Calculated properties

MACE-MPA-0 (machine-learned potential) run on CoTe (cobalt monotelluride) (P6_3/mmc) finished: lowest zone-centre optic mode frequency (negative when imaginary) = 68.78 cm-1
GGA-PBE run on AlLi2Ti (Fm-3m) (remark: without LO-TO splitting) finished: highest-frequency Γ mode without LO–TO splitting = 461 cm-1
PBE+U run on Pb4V4O13 (P1) finished: heat of formation = -2.09 eV atom⁻¹
GGA-PBEsol run on V2SSe3 (P3m1) finished: magnetic moment = 0.27 μ_B/atom
GGA-PBE run on BiTiBaLiO6 (F-43m), 12 GPa finished: cell volume per atom = 12.6 Å3/atom
GGA-PBE run on FeSi2 (P4/mmm), -1.5% uniaxial strain along [100] finished: calculated bandgap energy = 0.00 eV [experiment: unstrained FeSi2 (beta (orthorhombic), Cmce): band gap = 0.81 eV (single crystal, 4 K, optical transmission)]
PET-MAD-S 1.6 (machine-learned potential) run on CuNa2Cl3 (P-3m1), 12 GPa finished: cell volume per atom = 16.3 Å3/atom
GGA-PBEsol run on GeP (germanium monophosphide), ultrathin sheet, +1% in-plane biaxial strain finished: CBM depth below vacuum = 4.12 eV
GGA-PBEsol run on Al3GaAs4 (Amm2) finished: lattice constant a = 4.019 Å, unit cell dimension b = 8.032 Å, length of lattice vector c = 11.34 Å, D_calc = 4.085 g/cm3, nearest-neighbor distance averaged over all atoms = 2.458 Å
GGA-PBE run on Co8Nb3Ta (R3m), uniaxial strain ε = -0.8% along [0001] finished: lattice constant a = 4.762 Å, length of lattice vector c = 23.09 Å, D_calc = 10.23 g/cm3, nearest-neighbor distance averaged over all atoms = 2.491 Å, distance from cobalt to the closest atom in its first coordination shell = 2.356 Å, largest Co–ligand distance in the first coordination shell = 2.394 Å
GGA-PBE run on NiScMg2 (P6_3cm) finished: heat of formation = -0.18 eV atom⁻¹
GLLB-SC run on 8H-carborundum, (0001) in-plane biaxial strain of +1.6% finished: conduction-band effective mass = 0.40 mₑ [experiment: unstrained SiC (alpha, wurtzite, P63mc): electron mass = 0.6 m_e (300 K)]
LAK run on LuMo6S8 (R-3) (remark: doubtful: it includes the strain energy of another functional's geometry) finished: heat of formation = -0.98 eV atom⁻¹
B3LYP run on CeOTe (F-43m) finished: calculated bandgap energy = 1.79 eV
HSE run on Cu2Sn3CdO6 (P4mm) finished: calculated bandgap energy = 0.00 eV
SevenNet-0 (machine-learned potential) run on InGaSb2 (P3m1), +2% biaxial strain in the (0001) plane finished: strain-induced change in total energy = 4.780 meV/atom, average in-plane stress (tensile positive) = 1.152 GPa
WC run on HfSr2GeO6 (Fm-3m) finished: conduction-band effective mass = 0.36 mₑ
GGA-PBE run on GeBiSbTe4 (P2), (001) in-plane biaxial strain of -1.2% finished: calculated bandgap energy = 0.00 eV [experiment: unstrained GeBiSbTe4 (trigonal, R-3m): band gap = 0.2 eV]
GGA-PBEsol run on NbTaAsP (Imm2) finished: electronic density of states near the Fermi level (within about 0.2 eV) = 0.169 states/eV per atom
LDA run on orthorhombic cupric telluride finished: electronic density of states near the Fermi level (within about 0.2 eV) = 0.355 states/eV per atom, mean Fermi velocity ⟨v_F⟩ = 7.241 10⁵ m/s, Hill shear modulus = 14.21 GPa, Young's modulus (Voigt–Reuss–Hill average) = 36.60 GPa, Poisson's ratio (Hill) = 0.288
RPBE run on MnCr3Se4 (P2/m), uniaxial strain ε = +1.2% along [100] finished: electronic density of states near the Fermi level (within about 0.2 eV) = 0.738 states/eV per atom, spin polarization ratio near the Fermi energy = -18.35 %, largest single-site spin moment (m_max) = 3.741 μ_B
mBJ run on TiHfMg2O6 (I4mm) (remark: doubtful) finished: direction-averaged hole mass m_h (harmonic mean) = 2.286 mₑ
GGA-PBE run on CdMg (P3m1), (0001) in-plane biaxial strain of +4.5% finished: average in-plane stress (tensile positive) = 2.151 GPa
r²SCAN run on HfWN (Cm) finished: D_calc = 15.49 g/cm3, nearest-neighbor distance averaged over all atoms = 2.123 Å, lattice constant a = 5.316 Å, unit cell dimension b = 9.179 Å, length of lattice vector c = 4.960 Å, lattice angle β of the conventional cell = 90.00 deg
LDA run on PbSiS4 (P-4m2) (remark: without LO-TO splitting) finished: highest-frequency Γ mode without LO–TO splitting = 552 cm-1
GGA-PBEsol run on Pt2Sn3 (P63/mmc) finished: lattice constant a = 4.355 Å, length of lattice vector c = 13.00 Å, D_calc = 11.61 g/cm3, nearest-neighbor distance averaged over all atoms = 2.722 Å [experiment: a = 4.325, c = 12.934 Å]
SCAN run on CaK2C2O6 (R-3m), (0001) in-plane biaxial strain of -0.5% finished: conduction-band effective mass = 0.78 mₑ
optB88-vdW run on WMoS2Se2 (P-6m2) finished: conduction-band effective mass = 0.65 mₑ
GGA-PBE run on ZnRu2Sr6O12 (C2/m), 6 GPa finished: lattice constant a = 16.37 Å, unit cell dimension b = 5.457 Å, length of lattice vector c = 6.877 Å, D_calc = 5.803 g/cm3, nearest-neighbor distance averaged over all atoms = 2.090 Å, distance from ruthenium to the closest atom in its first coordination shell = 1.882 Å
GGA-PBEsol run on defect chalcopyrite manganese gallium sulfide finished: cell volume per atom = 21.2 Å3/atom [experiment: MnGa2S4 (C2/c): volume = 20.77 Å³/atom (diffraction)]
GGA-PBEsol run on rock salt boron monophosphide finished: D_calc = 3.511 g/cm3, nearest-neighbor distance averaged over all atoms = 2.146 Å, lattice constant a = 4.292 Å, shortest B–X distance (X any atom) = 2.146 Å [experiment: BP (cubic, F-43m): density = 2.97 g/cm³]
GFN1-xTB (tight binding) run on GaIn2P3 (P3m1), uniaxial strain ε = -0.75% along [0001] finished: strain-induced change in total energy = 0.466 meV/atom, uniaxial stress σ (positive in tension) = -0.783 GPa